Simulation summary

With r2SCAN with its own U and V, we obtain for cubic GaMo4S8 (structure relaxed at the r²SCAN level) a spin moment of Mo of 0.37 μB.

Calculations on yellow-phase CsSnI3 (space group Pnma) with MS2 yield a volume of 45.5 Å³ per atom. When it is measured, the volume is 43.59 Å³/atom (300 K, diffraction).

Calculations on CaTi2O4-type MgCr2O4 with rev-vdW-DF2 yield an elastic constant C33 of 368 GPa, an elastic constant C44 of 120 GPa and an elastic constant C66 of 121 GPa.

Calculations on hcp Tl with OFR2 yield a lattice constant a of 3.483 Å and a lattice constant c of 5.502 Å. Experiment gives it a = 3.456, c = 5.525 Å (α, hexagonal).